DFT results

We ran r²SCAN+rVV10 on Hg2Be3Se3 in No. 25 and found that its calculated VBM–CBM gap is 0.0 eV.

When KMoF7 in No. 146 is calculated with r²SCAN+rVV10, the bulk modulus B is 27 GPa.

We ran Boltzmann transport at a constant relaxation time (r²SCAN's bands fitted to HSE06's, with spin-orbit coupling) on ordered Cs0.5K0.5SbS2 in No. 5 (temperature: 600, bands: hse06, doping: 21) and found that its Seebeck coefficient at 600 K and a hole concentration of 10²¹ cm⁻³ in the constant relaxation time approximation is 116 μV K⁻¹, its hole conductivity effective mass at p = 10²¹ cm⁻³ and 600 K is 2.57 mₑ, its p-type Fermi surface complexity factor N_v*K* (10²¹ cm⁻³, 600 K) is 0.8, its power factor S²σ at optimal hole doping at 600 K for a relaxation time of 10 fs is 15.5 μW/(cm K²), its maximum p-type power factor along the best axis at 600 K (τ = 10 fs) is 38.3 μW/(cm K²) and its ratio of the maximum p-type power factor along the best axis to the worst-axis power factor at the same carrier concentration and 600 K is 10.3.

We ran r²SCAN+rVV10 on ordered MgIn2Se1.5S2.5 in No. 160 and found that its bulk modulus B is 69 GPa.

We ran GGA-PBEsol on Hg3In2 in No. 220 and found that its mean atomic volume is 27 Å³ per atom.

When AlTi(BO3)2 in R-3 is calculated with r²SCAN+U, from the elastic constants, the polycrystalline P-wave velocity V_P is 9.78 km s⁻¹, the polycrystalline transverse sound velocity is 5.42 km s⁻¹ and the elastic Debye temperature is 864 K.

When CuSeF in P-1 is calculated with r²SCAN, the maximum local magnetic moment is 0.40 Bohr magnetons, the net magnetization is 0.00 T, the spin polarization ratio at the Fermi energy (absolute value) is 0.00 % and the energy change from FM to the most stable non-FM ordering is -30 meV per magnetic atom.

We ran r²SCAN on Nb4CAs3 in No. 194 and found that its elastic shear modulus is 122 GPa and its E is 301 GPa.

When Fe2N in P-3m1 is calculated with r²SCAN, the maximum local magnetic moment is 2.99 Bohr magnetons, the net magnetization is 0.00 T, the spin polarization ratio at the Fermi energy (absolute value) is 0.00 % and the energy change from FM to the most stable non-FM ordering is -75 meV per magnetic atom. When Fe2N (Pbcn) is measured, the ordered moment is 0.06 μB (for Fe, average moment per Fe). When Fe2N (ζ, Pbcn) is measured, the saturation moment per atom is 0.033 μB (0 K).

When CrTc2C2 in P63/mmc is calculated with r²SCAN, the elastic shear modulus is 227 GPa and the E is 562 GPa.

When KHf2Zr4As3Te6 in No. 12 is calculated with r²SCAN, the magnetic moment per atom is 0.0 μ_B/atom.

We ran HSE on Mg6TiO8 in No. 225 and found that its mean atomic volume is 10 Å³ per atom.

When Gd4W4SiO20 in No. 88 is calculated with HSE06, on the structure from r²SCAN, of the electrons alone, at long wavelengths, the index of refraction is 1.949 and the linear birefringence is 0.009.

We ran r²SCAN+rVV10 on Sr3Ag8TiNb3O13 in P4/n and found that its ρ_calc is 6.89 g/cm³, its energy above the convex hull of competing phases is 80 meV atom⁻¹, its E_coh is 5.56 eV per atom and its DOS at the Fermi level is 0.10 per eV per atom.

We ran Meep, on r²SCAN on HfRu3C in Pm-3m and found that its wire-grid polarizer extinction ratio at 365 nm is 48.5 dB and its 365 nm transmittance as a wire-grid polarizer is 58 %.

We ran r²SCAN on La4B6O15 in No. 15 and found that its elastic shear modulus is 74 GPa and its E is 193 GPa.

We ran r²SCAN on the (015) facet of Ni2RhIr2 in No. 71 and found that its WF is 5.2 eV.

When RbErMgBr6 in No. 149 is calculated with r²SCAN+rVV10, the E_form is -1.9 eV per atom.

When ScZr3N in No. 221 is calculated with r²SCAN, the current spin polarisation (positive for majority spin) is 0.00 %, the minimum directional plasma frequency is 3.37 eV, the largest principal plasma frequency is 3.37 eV, the ρ_0λ is 13.8 10⁻¹⁶ Ω m², the best-axis ρλ product is 13.8 10⁻¹⁶ Ω m² and the ρλ along the worst axis is 13.8 10⁻¹⁶ Ω m².

When YMg5Al9C10 in Cm is calculated with r²SCANh, the optical dielectric constant is 7.68, the lowest zone-center optical phonon frequency is 105 1/cm and the max. Gamma-point phonon frequency (incl. LO/TO splitting) is 831 1/cm.

When TlNbI6 in No. 146 is calculated with r²SCAN+rVV10, the mean atomic volume is 40 Å³ per atom.

When Lu2CrTh3O12 in No. 67 (temperature: 300) is calculated with HSE, the lattice thermal cond. κ_latt ∥ c (T = 300 K, HSE06, Boltzmann eq.) is 2.61 W/(m K).

When LiZrNiIn in F-43m (temperature: 600, bands: hse06, carriers: holes, doping: 19) is calculated with AMSET without the carriers' screening of phonons (r²SCAN's bands fitted to HSE06's, with spin-orbit coupling), the AMSET-calculated hole mobility μ_h at 600 K is 42 cm² V⁻¹ s⁻¹, the second-best-axis μ_p at 600 K computed with AMSET is 42 cm² V⁻¹ s⁻¹, the POP share of the total hole scattering rate at 600 K (pure crystal) is 92 %, the intrinsic hole–polar-phonon scattering rate at 600 K is 49.8 per ps, the hole drift mobility μ computed using AMSET at a carrier density of 10¹⁹ cm⁻³ and 600 K is 37 cm² V⁻¹ s⁻¹ and the AMSET electrical conductivity at 600 K for a hole concentration of 10¹⁹ cm⁻³ is 60 S/cm.

We ran r²SCAN on the (102) surface of Mn2Fe2PS3 in Amm2 and found that its surface energy per unit area is 0.7 J m⁻².